As measured, Bi2Mo3O12 (P21/c) has a band gap of 2.88 eV. At the r²SCAN0 level, Bi2Mo3O12 (P21/c) shows a calculated energy band gap of 4.8 eV. At the HSE06 level, BaNaP3O9 (P212121) (structure from r2SCAN relaxation) shows a calculated energy band gap of 7.5 eV. In the lab, MoSe2 (P63/mmc) shows a band gap of 1.11 eV. According to G₀W₀@r²SCAN, 2H-MoSe2 (lattice parameters and atomic positions from r2SCAN+rVV10) has a calculated energy band gap of 1.3 eV. At the r²SCAN+U level, O'3-NiNaO2 (C2/m) shows a calculated energy band gap of 0.7 eV. In experiments on SrNa2GeS4 (R3c), the band gap is 3.8 eV (powder, optical absorption edge). According to G₀W₀@HSE06, SrNa2GeS4 (R3c) (structure from r2SCAN relaxation) has a calculated energy band gap of 4.8 eV. Experimentally, GaAs (F-43m) has a band gap of 1.42 eV (300 K). According to HSE06+D3, cubic GaAs has a calculated energy band gap of 1.6 eV. In experiments on MgCr2O4 (Fd-3m), the optical gap is 1.95 eV (nanostructure, diffuse reflectance). According to PBE0, MgCr2O4 (Cmcm) has a calculated energy band gap of 4.8 eV. When InAgO2 (R-3m) is measured, the band gap is 2.1 eV (3-layer polytype, powder, diffuse reflectance). At the G₀W₀@r²SCAN level, 3R-InAgO2 (structure from r2SCAN relaxation) shows a calculated energy band gap of 1.8 eV.